DFT results

BeCdSi2P4 (space group I-4), (100) surface by DD-RSH-CAM, as a correction to r2SCAN → electron affinity by DD-RSH-CAM 3.72 eV, ionisation energy by DD-RSH-CAM at the most stable face 5.80 eV
O8 Si1 Sn6(10-10) (space group #186) by DD-RSH-CAM, as a correction to r2SCAN (remark: the crystal distorts in a learned potential) → electron affinity by DD-RSH-CAM 2.93 eV, ionisation energy by DD-RSH-CAM at the most stable face 5.96 eV
Be1 Ge1 N2(010) (space group #33) by DD-RSH-CAM, as a correction to r2SCAN → electron affinity by DD-RSH-CAM 1.52 eV, ionisation energy by DD-RSH-CAM at the most stable face 7.27 eV
MgGa2SnN4 (space group I-42m), (110) surface by DD-RSH-CAM, as a correction to r2SCAN+rVV10 (remark: from the mean of two faces 1.2 eV apart) → electron affinity by DD-RSH-CAM 3.68 eV, ionisation energy by DD-RSH-CAM at the most stable face 6.49 eV
zinc-blende GaAs (space group F-43m), (110) surface by DD-RSH-CAM, as a correction to r2SCAN+rVV10 → electron affinity by DD-RSH-CAM 3.67 eV, ionisation energy by DD-RSH-CAM at the most stable face 5.29 eV [measured: electron affinity 4.07 eV (single crystal, (110) face, photoelectric threshold minus gap), ionisation energy 5.49 eV ((110) face, photothreshold)]
ordered Ga0.5Al0.5N(10-10) (space group #156) by DD-RSH-CAM, as a correction to r2SCAN+rVV10 → electron affinity by DD-RSH-CAM 2.00 eV, ionisation energy by DD-RSH-CAM at the most stable face 6.92 eV
Ag1 B1 Se2(110) (space group #122) by DD-RSH-CAM, as a correction to r2SCAN+rVV10 → electron affinity by DD-RSH-CAM 3.03 eV, ionisation energy by DD-RSH-CAM at the most stable face 5.79 eV
O9 P2 Te2(010) (space group #9) by DD-RSH-CAM, as a correction to r2SCAN (remark: a learned potential puts a cut that couldn't be used 0.10 J/m² lower) → electron affinity by DD-RSH-CAM 3.43 eV, ionisation energy by DD-RSH-CAM at the most stable face 9.97 eV
cubic perovskite strontium stannate(100) by DD-RSH-CAM, as a correction to r2SCAN (remark: from the mean of two faces 0.8 eV apart) → electron affinity by DD-RSH-CAM 1.92 eV, ionisation energy by DD-RSH-CAM at the most stable face 6.58 eV [measured: SrSnO3 (Pnma): ionisation energy 7.923 eV (film, 11 nm, in situ UPS)]
β-NaFeO2-type magnesium silicon nitride(100) by DD-RSH-CAM, as a correction to r2SCAN → electron affinity by DD-RSH-CAM 0.34 eV, ionisation energy by DD-RSH-CAM at the most stable face 6.80 eV
ordered Ga0.5Al0.5Sb(11-20) (space group #160) by DD-RSH-CAM, as a correction to r2SCAN → electron affinity by DD-RSH-CAM 3.87 eV, ionisation energy by DD-RSH-CAM at the most stable face 4.98 eV
Hg3TeI4 (space group Cc), (132) surface by DD-RSH-CAM, as a correction to r2SCAN+rVV10 → electron affinity by DD-RSH-CAM 4.10 eV, ionisation energy by DD-RSH-CAM at the most stable face 6.86 eV
cubic magnesium germanide(111) by DD-RSH-CAM, as a correction to r2SCAN → electron affinity by DD-RSH-CAM 2.83 eV, ionisation energy by DD-RSH-CAM at the most stable face 3.32 eV
Ga2 In1 N3(310) (space group #36) by DD-RSH-CAM, as a correction to r2SCAN+rVV10 (remark: about 0.4 eV more on a face of like energy) → electron affinity by DD-RSH-CAM 3.85 eV, ionisation energy by DD-RSH-CAM at the most stable face 6.33 eV
calcium thiocyanate(100) (space group #15) by DD-RSH-CAM, as a correction to r2SCAN → electron affinity by DD-RSH-CAM 1.97 eV, ionisation energy by DD-RSH-CAM at the most stable face 8.01 eV
GeTe2 (space group I-42d), (101) surface by DD-RSH-CAM, as a correction to r2SCAN+rVV10 → electron affinity by DD-RSH-CAM 4.22 eV, ionisation energy by DD-RSH-CAM at the most stable face 5.07 eV